DFT results

Formula & Symmetry & System & Method & Remark & Result & lab value \\
\hline
Ho$_6$P$_5$ & C2/m, No. 12 & - & r2SCAN meta-GGA & - & energy of formation -1.7 eV/atom & - \\
Cd$_6$SiTe$_8$ & F$\bar{4}$3m, No. 216 & - & r2SCAN meta-GGA & - & electronic permittivity by r2SCAN 8.24 & - \\
Rh3TlPbSe2 & R-3m & (0001) surface & r2SCAN+rVV10 & - & work function 4.7 eV & - \\
magnesite (magnesium carbonate) & - & (10$\bar{1}$4)-oriented surface & r2SCAN+rVV10 & - & semilocal electron affinity 1.78 eV; semilocal ionisation energy 7.58 eV & - \\
Pr$_3$Mo$_2$N$_6$ & Immm, No. 71 & non-spin-polarized & r2SCAN meta-GGA & - & density 7.40 g/cm³; states at Fermi level 0.291 per eV per atom & - \\
PbBi$_{16}$O$_{19}$(SO$_3$)$_7$ & P1, No. 1 & (011)-oriented surface & r2SCAN meta-GGA & perhaps lowered by a distortion & surface energy 0.4 J/m2 & - \\
antimonselite (antimony selenide) & - & - & r2SCAN meta-GGA & - & volume 29 Å³/atom & volume 26.92 Å³/atom (diffraction) \\
Pb$_4$TiO$_6$ & Cc, No. 9 & - & r2SCAN meta-GGA & - & energy of a vacancy of O in a face 3.29 eV & - \\
CaZnPb & P6$_3$mc, No. 186 & - & r2SCAN meta-GGA & - & volume 25 Å³/atom & - \\
Pd$_5$Cd$_2$Tl & I4/mmm, No. 139 & compare: mixture & LDA against the same mixture relaxed again & - & energy in LDA above the mixture of its competing phases 6 meV per atom & - \\
YRu$_2$CP & Cmcm, No. 63 & - & r2SCAN+rVV10 & - & volume 14 Å³/atom & - \\
ZrFe$_3$ & R$\bar{3}$m, No. 166 & - & r2SCAN meta-GGA & - & net moment 1.5 μB/atom & - \\
ZrB (zirconium monoboride) & Pnma, No. 62 & rich: B & r2SCAN meta-GGA & - & surface energy of the lowest termination of the easiest face at the B-rich limit 1.67 J/m²; work function of the lowest termination of the easiest face at the B-rich limit 3.63 eV & - \\
La$_2$Al$_7$ & C2/m, No. 12 & (112)-oriented surface & r2SCAN meta-GGA & - & work function 3.8 eV & - \\
ZrOsAl & Amm2, No. 38 & - & r2SCAN meta-GGA & the magnetic order is undecided & largest atomic moment 0.52 μB; magnetisation 0.09 T; size of the spin polarisation at Fermi level 2 %; lead of parallel spins over the best other order 0.0 meV per magnetic atom & - \\
GdRu$_4$Sn$_4$Sb$_2$ & I$\bar{4}$2m, No. 121 & pH: 7 & a Pourbaix diagram (r2SCAN, with tabulated energies of ions and oxides) & - & driving force to decompose in water at pH 7 and 0 V 0.40 eV per atom; share of its atoms other than O and H that dissolve or leave as gas at pH 7 and 0 V 9 %; volume of the solids with oxygen that it turns into at pH 7 and 0 V, over its own 0.6 & - \\